Computed values

YCu4Ga8 [C2/m, no. 12]; DFT-r2SCAN; length of lattice vector a 10.18 Å; lattice constant b 8.690 Å; lattice parameter c 5.216 Å
TiAgIn, (11-20) film, about 9 Å thick, with Hg for the outermost Ag; DFT-HSE06; electronic DOS in a window of about ±0.2 eV centered on the Fermi energy 0.657 states/eV per atom
Y5InGa2 [Fmmm, no. 69], thallium replacing indium, 1 out of 4; DFT-HSE06; electronic DOS in a window of about ±0.4 eV centered on the Fermi energy 0.631 states/eV per atom
Sn2TiO4 [P42/mbc, no. 135], phosphorus replacing tin, 1 out of 8; BLYP (remark: doubtful: the cells may be in different spin or electronic states, so their differences needn't come from the stated change); theoretical largest spacing between adjacent energy levels near the Fermi level 0.882 eV [lab value: undoped Sn2TiO4 (P42/mbc): band gap 1.5 eV (powder, surface photovoltage spectroscopy)]
Rb2Pt3Se4 [Fmmm, no. 69]; DFT-PBEsol; theoretical largest spacing between adjacent energy levels near the Fermi level 0.947 eV; theoretical HOMO-LUMO gap 0.947 eV
YRh2Ga2, (100) film, approximately 8 Å thick, indexed in the ordered unit cell, with Ge on the outermost Ga sites; DFT-PBEsol; theoretical bandgap energy 0.0 eV
(10-11) CuAl4 surface [R-3m, no. 166], film thickness 12.1 Å; HISS; work function Φ 4.3 eV
BaLaCuO4 [Fmm2, no. 42]; DFT-PBEsol (remark: doubtful: it relaxed to a cell whose proportions differ from the given one's by over 8%); electronic DOS in a window of about ±0.4 eV centered on the Fermi energy 0.272 states/eV per atom
(100) Mn3Ni surface [I4/mmm, no. 139], film thickness 3.5 Å; AM05 (remark: doubtful); electronic DOS in a window of about ±0.2 eV centered on the Fermi energy 0.891 states/eV per atom; spin polarisation of the electronic states near the Fermi level -50.33 %
VP2O7 [C2/c, no. 15], tantalum replacing vanadium, 1 out of 4; DFT-PBEsol; total magnetic moment per cell 4 μB; largest single-site spin moment (m_max) 1.225 μB
(110) TiRhAs surface [F-43m, no. 216], film thickness 4.1 Å; DFT (LDA); electron affinity (EA) 4.2 eV
CBiO3, neutral carbon monovacancy in a sheet, supercell of 40 atoms; HISS (remark: doubtful); ionization energy 5.3 eV